Computed values

When CdGa2Se4 (I-4) is measured, the volume is 25.28 Å³/atom (diffraction). At the GGA-PBEsol level, defect chalcopyrite cadmium gallium selenide shows a mean atomic volume of 25 Å^3/atom.
According to GGA-PBE, a lanthanum substitutional on calcium (La_Ca) in ordered Sr0.5Ca0.5TiO3 in I-42m, no. 121 (1 in 4) (remark: doubtful) has a M_tot per cell of 0.219 Bohr magnetons and a max. atomic spin moment ms of 0.020 Bohr magnetons.
At the PBE+D3(BJ) level, a freestanding sheet of ordered PtS0.25Se1.75 in Pm, no. 6 (2 layers) shows a cleaving energy of 0.7 J/m².
At the GGA-PBEsol level, a (100) thin film of Pd2GaSb (about 7 Å thick (on the ordered crystal's own axes), with As for the outermost Sb) shows a mean nearest-neighbour distance of 2.482 angstrom, a thickness d from the bottommost to the topmost atom of 6.135 angstrom and a nearest-neighbor distance between a substituted site and the rest of the film of 2.423 angstrom.
At the PBE0@PBE level, a freestanding sheet of Mg2H2O3 in P-3m1, no. 164 (2 layers) shows an electron affinity of 0.5 eV.
At the HSE06 level, ordered Mg0.5Zn0.5S0.75Se0.25 in Pmm2, no. 25 shows a computed electronic band gap of 3.3 eV.
According to r²SCAN, a freestanding sheet of Mo3Se2STe3 (remark: doubtful) has an electron affinity of 4.0 eV.
According to rev-vdW-DF2, the (001) surface of LuGaO3 in C2/m (17.9 Å film) has a VBM depth below vacuum of 6.6 eV.
According to rev-vdW-DF2, the (100) surface of In5PAs4 in I-4 (19.1 Å film) (remark: doubtful: it includes the strain energy of another functional's geometry) has a γ_surf of 0.8 J/m².
According to GGA-PBEsol, a vanadium substitutional on silicon in TaSiC2 in P3m1, no. 156 (1 in 9) has a density of electronic states g(E) within roughly 0.4 eV on either side of the Fermi level of 0.370 states/eV per atom.
At the GGA-PBE level, a (11-20) thin film of LiPt (about 8 Å thick, with Ag for the outermost Li) shows a work function of 4.6 eV.
According to GGA-PBEsol, a (110)-oriented Hf2CN surface in P4/mmm, no. 123 (9.1 Å film) has a work function of 3.1 eV.